{"compound": "MgZn3O4", "space_group": "Cm", "method": "HSE06@PBE", "calculated band gap [eV]": 3.13, "observed": "Mg0.25Zn0.75O (alloy, wurtzite, P63mc): band gap 3.8 eV (film, 300 K, optical absorption)"}
{"compound": "MgCdZnTe3", "space_group": "Imm2", "method": "DFT-HSE06", "calculated band gap [eV]": 2.32}
{"compound": "Ga2AlPAs2", "space_group": "Imm2", "system": "(010)-oriented surface, 11.9 Å thick layer", "method": "DFT (LDA)", "calculated band gap [eV]": 0.92}
{"compound": "GeSi9", "space_group": "Cm", "method": "DFT-r2SCAN", "calculated band gap [eV]": 0.70}